Calculations on Co2PtNi3 (P3m1) (-3.6% biaxial strain in the (0001) plane) with EAM (force field) yield an energy relative to the unstrained cell of 36.44 meV/atom and a mean in-plane stress, positive in tension of -15.25 GPa.

With SevenNet-0 (machine-learned potential), we obtain for Zr3CrN4 (R-3m) a shear modulus (Hill average) of 77.29 GPa, a Young's modulus (Hill average) of 208.1 GPa, an elastic constant C11 of 342.6 GPa, an elastic constant C12 of 204.5 GPa, an elastic constant C13 of 170.5 GPa and an elastic constant C33 of 274.6 GPa.

Calculations on Ga4Al3P3As4 (Imm2) with revTPSS (remark: doubtful: it includes the strain energy of another functional's geometry) yield an energy of formation of -0.40 eV per atom.

Calculations on Y2ZrO3 (P-3m1) with DFT (r2SCAN) yield a volume of 13.2 Å³ per atom.

Calculations on In2AlGaSe6 (R3m) with rev-vdW-DF2 yield a calculated smallest direct gap of 0.453 eV.

With hybrid DFT (HSE06), we obtain for Rb2ZnSnTe4 (I-42m) (-1.5% uniaxial strain along [001]) a lattice constant a of 8.976 Å, a lattice constant c of 7.149 Å, a density of 4.990 g/cm³, a mean distance to the nearest neighbour of 2.939 Å, a shortest distance from Sn to its first shell of neighbours of 2.760 Å and a longest distance from Sn to its first shell of neighbours of 2.760 Å.

Calculations on WTi2Se6 (P-31m) with TM yield a reflectance at 589 nm of 50.99 %, a refractive index at 589 nm of 2.948, an extinction coefficient at 589 nm of 2.911, a refractive index at 193 nm of 1.516 and an extinction coefficient at 193 nm of 1.324.

With TASK, we obtain for Ba3GeTe4 (P4/mmm) a mean electron mass of 0.21 electron masses.

With MS-PBEl, we obtain for HfCr2C2 (R-3m) (remark: doubtful: a missing or small moment may come from starting with too little spin, or none) a density of states within about 0.2 eV of the Fermi level of 0.782 states/eV per atom.

With DFT (r2SCAN), we obtain for ZnMn2TiO6 (R3) (+1.5% biaxial strain in the (0001) plane, other dimensions held) (remark: doubtful) a mean electron mass of 2.34 electron masses.

With PET-OMat-S (machine-learned potential), we obtain for Ta6Mo (I4/mmm) (-3% biaxial strain in the (110) plane) a volume of 17.4 Å³ per atom.

Calculations on SnSSe (Ima2) (Ima2 order with 71% unlike pairs) with r2SCANh yield a calculated band gap of 2.66 eV. Experimentally, SnSSe (alloy, P-3m1) has a band gap of 1.59 eV (nanostructure, diffuse reflectance).

With hybrid DFT (HSE06), we obtain for LaSc3O6 (R-3) a calculated band gap of 5.61 eV.

With WC+SOC, we obtain for Cu3PS4 (P-43m) (remark: doubtful: the average over energy may be far from the value at the Fermi level itself, and can even change the other way) a density of states within about 0.2 eV of the Fermi level of 0.162 states/eV per atom.

Calculations on MnPt5Sb (P4/mmm) with DFT (LDA) (remark: without LO-TO splitting) yield a top optical phonon of 215 cm⁻¹.

Calculations on C5H4N2O2 (P2_1/m) (at 4 GPa) with HSE06+D3(BJ) (remark: without LO-TO splitting) yield a top optical phonon of 3352 cm⁻¹.